First-principles data

## barium nonahydridorhenate (BaReH9) (P6_3/mmc, hexagonal), holes
HSE06+SOC results
absolute Seebeck coefficient S(T = 900 K) at doping level N = 1e+18 cm⁻³: 654 μV/K
absolute Seebeck coefficient S(T = 900 K) at doping level N = 1e+19 cm⁻³: 457 μV/K
absolute Seebeck coefficient S(T = 900 K) at doping level N = 1e+20 cm⁻³: 271 μV/K
absolute Seebeck coefficient S(T = 900 K) at doping level N = 1e+21 cm⁻³: 128 μV/K

## MnAl2SeS3 (P1, triclinic), temp. 300 K
r²SCAN results
lattice thermal conductivity κL of an individual 100 nm crystallite along the a axis: 3.8 W/mK
κL along b in a single 100 nm grain: 3.9 W/mK
intragranular κ_lat along the c axis (grain size 100 nm): 4.7 W/mK

## Cs2Mo3O9(SeO3) (P63), at 600 K
r²SCAN results
percentage ratio of third-order to harmonic forces under classical thermal sampling: 21
percentage contribution of four-phonon processes to the scattering of heat-carrying phonons: 21
100 × κC/(κP + κC): 54

## Ba2Cu2CoO2S2 (I4/mmm)
r²SCAN results
Ba c-axis RMS displacement at 298 K: 0.087 Å
rms thermal displacement of Ba atoms normal to the c axis at 298 K: 0.083 Å
Cu c-axis RMS displacement at 298 K: 0.123 Å
rms thermal displacement of Cu atoms normal to the c axis at 298 K: 0.145 Å
Co c-axis RMS displacement at 298 K: 0.092 Å
rms thermal displacement of Co atoms normal to the c axis at 298 K: 0.072 Å

## Bi4V2O11 (Cm, monoclinic)
HSE06 results
high-frequency relative permittivity: 4.85
optical index n: 2.20
birefringence δ: 0.087
sub-bandgap reflectance: 0.141
clamped-ion polarisability: 34.4 Å³ per formula unit
expt.: Bi2VO5.5 (alloy): refractive index 2.42 (visible range, exact wavelength not stated; sol-gel film annealed at 650 C, spectroscopic ellipsometry)

## K3Al2As3 (P2_1/m, monoclinic)
r2SCAN+rVV10 results
volume per atom: 27.2 Å³/atom
expt.: volume 27.73 Å³/atom (293 K, diffraction)

## Mg2ScNbO6 (R3, rhombohedral), temp. 600 K
r²SCAN results
median mean free path of heat-carrying phonons: 20 nm
median velocity of the phonons responsible for heat conduction: 4.3 km s⁻¹
κ-weighted median phonon relaxation time: 3.8 ps

## CaBiO3 (R3, rhombohedral)
r²SCAN results
averaged Ca self-IFC: 128 N/m
averaged Bi self-IFC: 299 N/m
averaged O self-IFC: 128 N/m

## Nb2O5 (P21/m)
r2SCAN+rVV10 results
remark: without LO-TO splitting
maximum zone-center phonon frequency (no LO-TO splitting): 980 cm⁻¹
expt.: Nb2O5 (H, P2/m): highest zone-centre phonon 995 cm⁻¹ (298 K)

## MgPt3O6 (Cmmm, orthorhombic)
r2SCAN+SOC results
remark: The undoped crystal's own electrons and holes change the coefficient by 10 μV/K or more up to 10¹⁹ per cm³ at 600 K and up to 10²⁰ at 900 K, and the second set's often at heavier doping and lower temperature too. Those values hang on the gap, and on giving electrons and holes the same relaxation time. r2SCAN usually makes a gap too narrow. HSE06 gives these bands a gap of 1.21 eV
Seebeck coefficient along c at zero doping and T = 300 K: 805 μV/K
Seebeck coefficient along c at zero doping and T = 600 K: 417 μV/K
Seebeck coefficient along c at zero doping and T = 900 K: 286 μV/K

## elpasolite Rb2NaCrF6
r2SCAN+U and HSE06 results
max. polar LO freq.: 583 cm⁻¹

## Mg2ZnTeO6 (R3, rhombohedral), conduction electrons
r2SCAN+SOC results
peak τ-scaled power factor σS²/τ at 300 K: 2.5 ×10¹⁰ W/(m K² s)
peak τ-scaled power factor σS²/τ at 600 K: 6.9 ×10¹⁰ W/(m K² s)
peak τ-scaled power factor σS²/τ at 900 K: 12 ×10¹⁰ W/(m K² s)